Computed values

Q: What does DFT (r2SCAN) give for Ga4As3Sb (space group Amm2)?
A: The V/N is 24.2 Å3/atom.

Q: What does DFT (PBEsol) give for V2W (space group P-3m1, no. 164)?
A: The min. optical phonon freq. at Γ (imag. as negative) is 195.9 cm-1, the basal-plane ρe-ph at 300 K is 13.73 μΩ·cm, the phonon-limited resistivity along the c axis at 300 K is 14.64 μΩ·cm, the total EPC strength λ is 0.610 and the mean free path le of conduction electrons at 300 K is 4.595 nm.

Q: What does DFT (r2SCAN) give for CdLa3O (space group Pm-3m, no. 221) (+1% uniaxial strain parallel to [110])?
A: The V/N is 26.4 Å3/atom.

Q: What does hybrid DFT (HSE06) give for Lu2S3 (space group P2_1/m, no. 11)?
A: The V/N is 24.8 Å3/atom.

Task: estimate the Hartree-Fock result for PdSiS3 (space group C2/m, no. 12) (-0.75% uniaxial strain parallel to [010]).
Answer: computed band-gap energy 9.51 eV

Task: estimate the SevenNet-0 (machine-learned potential) result for rutile-type IrO2 (-2% uniaxial strain parallel to [110]).
Answer: V/N 10.9 Å3/atom
In experiments on unstrained IrO2 (P42/mnm), the volume is 10.68 Å³/atom (diffraction).

Task: estimate the DFT (PBEsol) result for BaSr2S3 (space group Immm, no. 71).
Answer: computed direct gap Eg,dir 1.701 eV

Q: What does PET-OMAD-S (machine-learned potential) give for RuGa2 (space group Fddd, no. 70) ((100) biaxial strain, ε = -1%)?
A: The V/N is 13.7 Å3/atom.